Calculated properties

Formula & Space group & Case & Theory & Remark & Result & observed \\
\hline
GeOS & P4/nmm & - & PBE+D3(BJ) & - & electronic density of states near the Fermi level (within about 0.2 eV) 0.536 states/eV per atom & - \\
GaAlNP & Pmm2 & - & TPSS & - & electronic density of states at the Fermi level N(E$_F$) 0.030 states/eV per atom & - \\
TaMoSe3Te & - & sheet, +1% biaxial strain in its plane & GGA-PBEsol & - & calculated band gap E$_g$ 0.00 eV & - \\
ordered Sn$_{0.5}$Ge$_{0.5}$O$_2$ & P2$_1$/c & - & GGA-PBE & - & shortest Ge nearest-neighbour distance 1.888 Å; largest Ge–ligand distance in the first coordination shell 1.987 Å & - \\
wurtzite ZnSe & - & +2% (0001) biaxial strain & GLLB-SC & - & calculated minimum direct band gap 2.255 eV & unstrained ZnSe (wurtzite, P63mc): band gap = 2.8 eV \\
GePb$_3$ & P$\bar{4}$m2 & under 3 GPa pressure & GGA-PBEsol & - & electronic density of states near the Fermi level (within about 0.2 eV) 0.213 states/eV per atom & - \\
HfSnO$_4$ & F$\bar{4}$3m & - & GGA-PBE & - & lowest zone-center optical phonon frequency (negative if imaginary) 11.36 cm-1; ⟨ε$_∞$⟩ 2.288; long-wavelength index of refraction (isotropic average) 1.513; birefringence (n$_e$ − n$_o$) 0.000 & - \\
ordered SnS$_{0.5}$Te$_{0.5}$ & - & sheet, under an in-plane biaxial strain of +2% & LAK & - & electron affinity 3.33 eV & - \\
CoCu2Al & P4mm & - & GGA-PBE & - & net magnetic moment μ 0.09 μB per atom & - \\
Tl$_3$VSe$_4$ & I$\bar{4}$3m & - & GGA-PBE & - & static relative permittivity 23.5 & - \\
ordered InP$_{0.25}$As$_{0.75}$ & I$\bar{4}$2m & - & MACE-MPA-0 (machine-learned potential) & - & formation energy -0.25 eV per atom & - \\
Al2AsSb & P-4m2 & - & GGA-PBE & - & electron effective mass 0.11 m_e & - \\
Fe$_3$Se$_4$ & C2/m & ISPIN = 1 & GGA-PBEsol & doubtful & unit-cell edge length a 11.51 Å; unit-cell edge length b 3.491 Å; c 5.937 Å; theoretical density 7.661 g/cm^3 & Fe3Se4 (C2/m): b = 3.53 Å (diffraction, on the paper's own axes); Fe3Se4 (monoclinic, pseudo NiAs type, C2/m): density = 6.52 g/cm³ (powder, 293 K, X-ray density from cell, neutron diffraction) \\
HFeO$_2$ & Pmn2$_1$ & [100], [001] shear strain component = +2.25% & rSCAN & - & net magnetic moment μ 0.25 μB per atom & - \\
SnPtS$_4$ & P3m1 & - & GW (G0W0@LDA) & - & calculated band gap E$_g$ 1.25 eV & - \\
GeSi3O8 & C2 & -2.25% biaxial strain in the (001) plane, other dimensions held & HSE06@PBE & - & calculated minimum direct band gap 6.634 eV & - \\
LiAgTa$_2$O$_6$ & R3 & -1% (0001) biaxial strain & GGA-PBEsol & - & calculated band gap E$_g$ 2.23 eV & - \\
SrAl$_2$ZrO$_6$ & P4/mmm & under 3 GPa pressure & GGA-PBEsol & - & calculated minimum direct band gap 2.323 eV & - \\
RuGa$_2$ & Fddd & - & MACE-MPA-0 (machine-learned potential) & - & formation energy -0.38 eV per atom & formation enthalpy = -123 kJ/mol (give or take 0.017, by direct synthesis calorimetry) \\
GeSiO4 & P21 & on the lattice of SnSiO4 & GGA-PBE & - & ⟨d$_{NN}$⟩ 1.679 Å; ⟨d⟩ from the Ge site to its 4 NNs 1.765 Å & - \\
Pd2Au & Cmcm & at 8 GPa & LDA & - & calculated band gap E$_g$ 0.00 eV & - \\
Si & C2/m & -0.8% biaxial strain in the (001) plane & PET-OMat-S (machine-learned potential) & - & strain energy per atom 1.245 meV atom⁻¹; mean biaxial stress (tension positive) -1.198 GPa & - \\
RhCoAl$_2$ & P4/mmm & uniaxial [100] strain of +1.5% & GGA-PBE & - & electronic density of states near the Fermi level (within about 0.2 eV) 0.394 states/eV per atom; mean Fermi speed 3.670 10⁵ m/s; strain energy per atom 2.318 meV atom⁻¹; σ (uniaxial, tension positive) 3.999 GPa & - \\
ordered Ga$_{0.5}$Al$_{0.5}$As$_{0.5}$Sb$_{0.5}$ & Pmm2 & -1% (001) biaxial strain & GGA-PBE & - & largest Al–ligand distance in the first coordination shell 2.651 Å; strain perpendicular to the (001) plane 0.891 % & - \\